## terbium iridium phosphide (Tb₁₆IrP₁₅) (space group Im-3m)
DFT-r2SCAN results
atomic volume: 23.2 A^3/atom

## YHfN2 (space group R-3m)
DFT-PBEsol results
atomic volume: 12.6 A^3/atom

## dysprosium tin telluride (Dy₄SnTe₃) (space group I4/mmm)
DFT-r2SCAN results
atomic volume: 29.3 A^3/atom

## TaIrZn intermetallic (space group Cmcm)
DFT-r2SCAN results
atomic volume: 15.7 A^3/atom

## hcp scandium, non-spin-polarized
DFT-r2SCAN results
atomic volume: 24.9 A^3/atom
measured: Sc (P63/mmc): volume = 24.97 Å³/atom (diffraction)

## gold aluminum selenide (AuAlSe₂) (space group P4₂/m)
r²SCAN+rVV10 results
atomic volume: 27.5 A^3/atom

## Y₁₅RuO₁₆(O₂)₈ (space group Cm)
DFT-r2SCAN results
atomic volume: 12.8 A^3/atom

## Na₂ZnSi₂O₆ (space group Fdd2)
DFT-r2SCAN results
atomic volume: 12.8 A^3/atom
measured: volume = 12.87 Å³/atom (diffraction)

## In₃Se₂S₂ (space group R-3m)
DFT-r2SCAN results
atomic volume: 28.1 A^3/atom

## cesium hafnium tungsten oxide (Cs₂HfW₃O₁₂) (space group R-3m)
DFT-r2SCAN results
atomic volume: 15.7 A^3/atom

## ZrNBr (space group R-3m)
r²SCAN+D4 results
atomic volume: 18.9 A^3/atom
measured: ZrNBr (Pmmn): volume = 21.37 Å³/atom (diffraction)

## strontium palladium tin fluoride (Sr₇PdSn₈F₄₈) (space group Fm-3m)
r²SCAN0 results
atomic volume: 20.2 A^3/atom

## monoclinic europium orthosilicate
DFT-r2SCAN results
atomic volume: 13.8 A^3/atom
measured: Eu2SiO4 (Pnma): volume = 14.10 Å³/atom (diffraction)

## GaTi₈Nb₈Sb₇O₄₈ (space group P1)
r²SCANh results
atomic volume: 12.2 A^3/atom

## bismuth tin sulfide (Bi₂Sn₂S₅) (space group P-3m1)
HSE06+D3 results
atomic volume: 24.2 A^3/atom

## cesium thorium telluride (Cs₂ThTe₃) (space group C2/m)
r²SCAN+rVV10 results
atomic volume: 45.0 A^3/atom